Computed values

When a neutral Mo vacancy in Nb3Mo in P4/mmm (32-atom cell) is calculated with rev-vdW-DF2, the density of states within about 0.4 eV of the Fermi level is 1.126 states/eV per atom. When a Be dopant on a Fe site (Be_Fe) (site 1 of 2) in Fe3O4 in Amm2, no. 38 (1 in 18) is calculated with GGA-PBEsol (remark: doubtful: it relaxed to a cell whose proportions differ from the given one's by over 8%), the density of states within about 0.4 eV of the Fermi level is 0.532 states/eV per atom, the spin polarisation near the Fermi level is 0.91 %, the net spin moment of the cell is 4.075 μB and the largest spin moment on one atom is 3.552 μB. When TaW2 in I4/mmm is calculated with MS1, the density of states within about 0.4 eV of the Fermi level is 0.412 states/eV per atom. We ran HISS on a neutral Mg vacancy defect (Vac_Mg) (next to 2 Mg and 6 Zn) in Zn3Mg4 in R-3, no. 148 (28-atom cell) and found that its density of states within about 0.4 eV of the Fermi level is 0.269 states/eV per atom. When In2AgNi3 in P-6m2, no. 187 is calculated with GGA-PBEsol, the density of states within about 0.4 eV of the Fermi level is 0.742 states/eV per atom. We ran TM on Mo2O3 in R-3c, no. 167 and found that its density of states within about 0.4 eV of the Fermi level is 0.176 states/eV per atom. We ran GGA-PBEsol on a Zn dopant on a Ga site (Zn_Ga) (next to 12 Fe and 2 Ga) in Ga3Fe13 in Amm2, no. 38 (1 in 6) and found that its density of states within about 0.4 eV of the Fermi level is 0.878 states/eV per atom, its spin polarisation near the Fermi level is -16.51 %, its net spin moment of the cell is 56.53 μB and its largest spin moment on one atom is 2.398 μB. We ran BEEF-vdW on a Fe dopant on a Mo site (Fe_Mo) (next to 6 Mo, 4 Nb and 4 Ti) in Mo3NbTi2 in C2, no. 5 (1 in 12) and found that its density of states within about 0.4 eV of the Fermi level is 0.956 states/eV per atom. When an O dopant on a C site (O_C) (site 3 of 7) in Nb2Ta3V2C7 in R3m, no. 160 (14.3% O) is calculated with GGA-PBEsol, the density of states within about 0.4 eV of the Fermi level is 0.471 states/eV per atom. We ran GGA-PBEsol on a neutral Ag vacancy defect (Vac_Ag) in AgMgBa in P4/nmm, no. 129 (24-atom cell) and found that its density of states within about 0.4 eV of the Fermi level is 0.792 states/eV per atom. We ran HSE on L12 Ni3Ge in Pm-3m and found that its density of states within about 0.4 eV of the Fermi level is 0.443 states/eV per atom. When a Cr dopant on a Ti site (Cr_Ti) in β-AuTi3 in Pm-3n, no. 223 (1 in 24) is calculated with r2SCAN+rVV10 (remark: doubtful: the cells may be in different spin or electronic states, so their differences needn't come from the stated change), the density of states within about 0.4 eV of the Fermi level is 0.838 states/eV per atom and the net spin moment of the cell is 0.622 μB. When V8Se3S in I4mm is calculated with r2SCAN+D3(BJ), the density of states within about 0.4 eV of the Fermi level is 0.728 states/eV per atom and the energy of mixing from V2Se and V2S in the P4/nmm structure is 0.883 meV/atom. We ran HSEsol on D024 TiPd3 in P63/mmc and found that its density of states within about 0.4 eV of the Fermi level is 0.263 states/eV per atom. When full-Heusler AlFeCo2 is calculated with HSE, the density of states within about 0.4 eV of the Fermi level is 0.336 states/eV per atom, the spin polarisation near the Fermi level is -17.78 % and the largest spin moment on one atom is 3.154 μB. In experiments on CoFe0.5Al0.5 (Pm-3m), the ordered moment is 2.68 μB (film, 10 nm, for Fe, 300 K, XMCD sum rules). We ran GGA-PBEsol on YTiVIr2 in F222 (remark: doubtful: it relaxed to a cell whose proportions differ from the given one's by over 8%) and found that its density of states within about 0.4 eV of the Fermi level is 0.754 states/eV per atom, its shear modulus (Hill average) is 51.98 GPa, its Young's modulus (Hill average) is 141.6 GPa, its elastic constant C11 is 239.3 GPa, its elastic constant C12 is 128.4 GPa and its elastic constant C13 is 140.9 GPa. We ran GGA-PBEsol on a neutral N vacancy defect (Vac_N) (next to 1 Cr, 4 Mo and 1 Nb) in Cr2MoNbN2 in P4mm, no. 99 (24-atom cell) and found that its density of states within about 0.4 eV of the Fermi level is 0.497 states/eV per atom. When an As dopant on a Ge site (As_Ge) in Au2CaGe2 in I4/mmm, no. 139 (1 in 10) is calculated with r²SCAN, the density of states within about 0.4 eV of the Fermi level is 0.282 states/eV per atom. We ran N12 on Ni6SbTe2 in I4mm, no. 107 and found that its density of states within about 0.4 eV of the Fermi level is 0.700 states/eV per atom. When FeZrH in Pmma, no. 51 is calculated with HSE (remark: doubtful: the cells may be in different spin or electronic states, so their differences needn't come from the stated change), the density of states within about 0.4 eV of the Fermi level is 0.322 states/eV per atom. When a neutral Fe vacancy in Sc2FePt in Fm-3m (32-atom cell) is calculated with HSE12s, the density of states within about 0.4 eV of the Fermi level is 0.405 states/eV per atom, the spin polarisation near the Fermi level is 16.15 % and the largest spin moment on one atom is 2.860 μB. When a Ni dopant on a Zn site (Ni_Zn) (site 4 of 5) in Zn7PtSr2 in C222, no. 21 (1 in 21) is calculated with vdW-DF2, the density of states within about 0.4 eV of the Fermi level is 0.480 states/eV per atom. We ran GGA-PBEsol on a neutral Mg-on-Ni antisite in MgY2Ni in P4/mmm (32-atom cell) and found that its density of states within about 0.4 eV of the Fermi level is 0.794 states/eV per atom. When Zn5AgAu8 in I-4, no. 82 is calculated with r2SCAN+SOC, the density of states within about 0.4 eV of the Fermi level is 0.274 states/eV per atom. We ran r2SCAN+SOC on SrAg3Ga2 in C2/m and found that its density of states within about 0.4 eV of the Fermi level is 0.423 states/eV per atom. When Pt substituting for Cu (next to 4 Al, 1 Cu and 3 Ni) in Ni3Cu3Al2 in R3m (1 in 12) is calculated with HSE, the density of states within about 0.4 eV of the Fermi level is 0.357 states/eV per atom. We ran GGA-PBEsol on neutral Ge on the Pd site (Ge_Pd) (4-fold site) in GaPd2CaGe in P4/nmm, no. 129 (30-atom cell) and found that its density of states within about 0.4 eV of the Fermi level is 0.481 states/eV per atom. We ran r²SCAN on a neutral Ta vacancy (8-fold site) in Ta8Cr in I4/mmm (27-atom cell) and found that its density of states within about 0.4 eV of the Fermi level is 1.180 states/eV per atom. We ran HSE on a neutral Ir vacancy defect (Vac_Ir) (site 3 of 4) in NiIr9Ti2 in P4/mmm, no. 123 (48-atom cell) and found that its density of states within about 0.4 eV of the Fermi level is 0.654 states/eV per atom. When Ta2MnCuPt12 in I4/mmm is calculated with GGA-PBEsol, the density of states within about 0.4 eV of the Fermi level is 0.619 states/eV per atom, the spin polarisation near the Fermi level is 11.47 %, the largest spin moment on one atom is 3.851 μB and the energy of mixing from TaMnPt6 and TaCuPt6 in the P4/mmm structure is 0.562 meV/atom. When Pt3Hf2 in Fmmm, no. 69 is calculated with r²SCAN, the density of states within about 0.4 eV of the Fermi level is 0.433 states/eV per atom. When a Ta dopant on a Mo site (Ta_Mo) in AlMoV2 in P42/mmc, no. 131 (1 in 8) is calculated with HSE (remark: doubtful: the cell isn't fully relaxed), the density of states within about 0.4 eV of the Fermi level is 0.684 states/eV per atom.